First-principles data

When unstrained Ba3Sc2Cu2O5S2 (I4/mmm) is measured, the band gap is 3.27 eV (powder, diffuse reflectance). We ran PBEsol+U on Ba3Sc2Cu2O5S2 [I4/mmm] (-2.25% uniaxial strain along [001], other dimensions held) and found that its calculated band gap is 2.24 eV.
In the lab, unstrained TiO2 (I41/amd) shows a volume of 12.01 Å³/atom (diffraction). When anatase TiO2 [I41/amd] (-1.6% biaxial strain in the (001) plane) is calculated with DFT-LDA, the volume per atom is 11.0 Å3/atom.